Computed values

L12 Ni₃Si by r2SCAN meta-GGA → volume per atom 10.4 Å^3/atom
KNbO3 in C2/m by PET-OMat-S+D3(BJ) (machine-learned potential) → volume per atom 16.1 Å^3/atom [expt.: KNbO3 (P4mm): volume 12.98 Å³/atom (diffraction)]
tetragonal Hg₄CdSe₅ in I-4m2 by PET-OMAD-S (machine-learned potential) → volume per atom 28.7 Å^3/atom
orthorhombic VTaO₄ in Cmmm, lattice parameters set to TaNbO₄ values by DFT (PBE) (remark: doubtful) → largest atomic spin magnetic moment 1.711 μB
trigonal Zn₃HgS₄ in P3m1, -1.5% (0001) biaxial strain by r2SCAN meta-GGA → average electron effective mass 0.15 m₀
AgBr, 2D form by DFT (PBE) → electron affinity 4.48 eV
tetragonal LiCs₂SbI₆ in P4/mmm by DFT-LDA → ρ 4.814 g cm⁻³, average nearest-neighbor distance ⟨dNN⟩ 3.086 Å, lattice constant a 5.817 Å, c lattice constant 11.78 Å, mean distance d_avg of the 2 nearest atoms from the I site 2.921 Å
monoclinic Ge₂Bi₂Te₅ in Cm by optB88-vdW → volume per atom 34.8 Å^3/atom
rutile HfO2 in P42/mnm by AM05 → theoretical minimum direct band gap 3.832 eV [expt.: HfO2 (monoclinic, P21/c): smallest direct gap 5.61 eV (powder, 300 K, diffuse reflectance)]
Ga₂SeS, 2D form by PBE+D3(BJ) (remark: doubtful) → ionization potential 5.88 eV
monoclinic SnGeSb₄Te₈ in Cm, -1.5% (100) biaxial strain by PET-OMAD-S+D3(BJ) (machine-learned potential) → strain energy per atom 1.915 meV atom⁻¹, ⟨σ∥⟩ (tension positive) -0.709 GPa
trigonal Sn₂In₄Au₃ in P-3m1, under uniaxial strain of +0.75% in the [0001] direction by PET-OMat-S (machine-learned potential) → strain energy per atom 0.153 meV atom⁻¹, tension-positive uniaxial stress 0.267 GPa